DFT results

LDA gives Zn3MgSSe3 (P3m1) a calculated minimum vertical band gap of 1.355 eV.

MACE-MPA-0 (machine-learned potential) predicts that Sr12SiGe3O4 (Pm) has a formation energy per atom of -1.46 eV atom⁻¹.

HSE06 gives a substitutional Se impurity at the Si site (Se_{Si}) in chalcopyrite cadmium silicon arsenide (1 in 10) a calculated largest spacing between adjacent energy levels near the Fermi level of 0.990 eV and a calculated HOMO-LUMO gap of 0.990 eV. In experiments on undoped CdSiAs2 (I-42d), the band gap is 1.6 eV.

r2SCAN+rVV10 gives Ni4CoFe5 (110) (P4/m) (7.9 Å film) a work function of 4.24 eV.